First-principles data

crystal; symmetry; case; theory; result; measured
BaLaCo2O6; P4/mmm; biaxial ε_∥ = -1%, (001) plane; DFT-PBEsol; "lattice constant a 3.811 Å; unit-cell edge length c 7.661 Å; mass density 7.313 g cm⁻³; mean distance to the closest neighbouring atom 2.059 Å; min. Ba–1NN distance 2.695 Å; longest Ba bond length in the first coordination shell 2.803 Å"; unstrained BaLaCo2O6 (P4/mmm): a = 3.9, c = 7.716 Å (X-ray powder diffraction)
germanium(IV) oxide (GeO2); Pccn; -; DFT-r2SCAN; "lattice constant a 4.973 Å; length of lattice vector b 8.776 Å; unit-cell edge length c 8.834 Å; mass density 3.605 g cm⁻³; mean distance to the closest neighbouring atom 1.727 Å; shortest distance between germanium and a neighbouring atom 1.715 Å"; GeO2 (tetragonal, P42/mnm): density = 6.28 g/cm³ (single crystal)
WMo3Se8; Imm2; -; PBE+D3(BJ); "lattice constant a 3.279 Å; length of lattice vector b 25.48 Å; unit-cell edge length c 5.680 Å; mass density 7.723 g cm⁻³; mean distance to the closest neighbouring atom 2.529 Å"; -
Ho3Ni6Ga2; Im-3m; -; DFT-PBE; lattice constant a 8.856 Å; -
Sr2TiRuO6; I4/m; uniaxial strain ε = +3% along [001]; DFT-PBEsol; "lattice constant a 5.458 Å; unit-cell edge length c 8.055 Å; mass density 5.816 g cm⁻³; mean distance to the closest neighbouring atom 2.090 Å; min. O–1NN distance 1.931 Å; longest O bond length in the first coordination shell 2.016 Å"; -
Cd2Zn3S5; R3m; -; DFT-PBEsol; "lattice constant a 3.904 Å; unit-cell edge length c 48.55 Å; mass density 4.519 g cm⁻³; mean distance to the closest neighbouring atom 2.358 Å"; -
MgZnTe2; P3m1; biaxial ε_∥ = +0.8%, (0001) plane; DFT-PBEsol; "lattice constant a 4.436 Å; unit-cell edge length c 7.261 Å; mass density 4.629 g cm⁻³; mean distance to the closest neighbouring atom 2.679 Å; min. Te–1NN distance 2.638 Å; longest Te bond length in the first coordination shell 2.800 Å"; -
Ho2Mn6Fe11; R-3m; -; DFT-PBE; "lattice constant a 8.388 Å; unit-cell edge length c 11.91 Å"; -
YMo4N5; P4/mmm; uniaxial strain ε = -1.5% along [001]; DFT-PBEsol; "lattice constant a 7.366 Å; unit-cell edge length c 3.224 Å; mass density 5.152 g cm⁻³; mean distance to the closest neighbouring atom 1.926 Å; min. Mo–1NN distance 1.876 Å; longest Mo bond length in the first coordination shell 1.941 Å"; -
W2MoReS8; P3m1; at 2 gigapascals; PBE+D3(BJ); "lattice constant a 3.127 Å; unit-cell edge length c 23.57 Å; mass density 7.541 g cm⁻³; mean distance to the closest neighbouring atom 2.396 Å; min. Mo–1NN distance 2.392 Å; longest Mo bond length in the first coordination shell 2.394 Å"; -
Co6HfZr2Si6; C2/m; +1.5% uniaxial strain along [100]; DFT-PBE; "lattice constant a 10.50 Å; length of lattice vector b 3.721 Å; unit-cell edge length c 11.20 Å; mass density 7.205 g cm⁻³; mean distance to the closest neighbouring atom 2.369 Å; min. Si–1NN distance 2.236 Å"; -
ZrTi2Si2Ge; Cmmm; -; DFT-PBE; "lattice constant a 3.759 Å; length of lattice vector b 4.577 Å; unit-cell edge length c 11.40 Å; mass density 5.348 g cm⁻³; mean distance to the closest neighbouring atom 2.629 Å; min. Si–1NN distance 2.584 Å"; -